DFT results

According to LDA, ZnNiPtHf (space group Imm2, #44) has a N(E) within ~0.4 eV of EF of 0.597 states/eV per atom.
According to GGA-PBEsol, Be2Cd3SeTe4 (space group I-4m2, #119) has a c13 of 41.45 GPa, a c33 of 72.96 GPa, a c44 of 23.13 GPa, a Poisson's ratio from the Hill-averaged bulk and shear moduli of 0.327, an aggregate compressional wave velocity VP of 3.663 km s⁻¹ and an aggregate shear-wave velocity VS of 1.858 km s⁻¹.
At the PET-OMAD-S+D3(BJ) (machine-learned potential) level, SrB2Se4 (space group Cccm, #66) shows a bulk modulus B0 of 42 GPa.
At the r2SCAN+D3(BJ) level, ordered Al2Se1.5S1.5 (space group Cm, #8) (+1% uniaxial strain along [001], other dimensions held) (remark: without LO-TO splitting) shows a highest-frequency Γ mode without LO–TO splitting of 512 1/cm.
According to LDA, CuAu2Fe (space group P4/mmm, #123) has a N(E) within ~0.2 eV of EF of 0.686 states/eV per atom, an average vF of 4.655 10⁵ m/s, a spin polarisation of the electronic states near the Fermi level of -55.28 % and a max. atomic spin moment ms of 2.786 Bohr magnetons.
According to GGA-PBEsol, Al3BPAsSb2 (space group Amm2, #38) has a theoretical VBM–CBM gap of 0.00 eV.
At the PET-OMAD-S (machine-learned potential) level, ordered In0.75Al0.25As (space group Pmm2, #25) shows an atomic volume of 26.8 Å³/atom.
According to HSE, MgZn4SeTe4 (space group Imm2) (-2.4% uniaxial strain along [001]) has a theoretical VBM–CBM gap of 2.27 eV.
At the r²SCAN level, Mg2Pb2Se3Te (space group Cm) shows a me* of 0.30 m₀.
At the r²SCAN level, In3Al2As2Sb3 (space group Imm2) (remark: without LO-TO splitting) shows a highest-frequency Γ mode without LO–TO splitting of 335 1/cm.
According to MS0, GaInCu2Te4 (space group I-4, #82) (at 8 GPa) has a theoretical VBM–CBM gap of 0.78 eV. Experimentally, GaInCu2Te4 (alloy, I-42d) has a band gap of 1.27 eV (film, optical absorption).
According to r2SCAN+SOC, IrRuMoO6 (space group P3m1, #156) has a net spin moment of 0.21 μB/atom.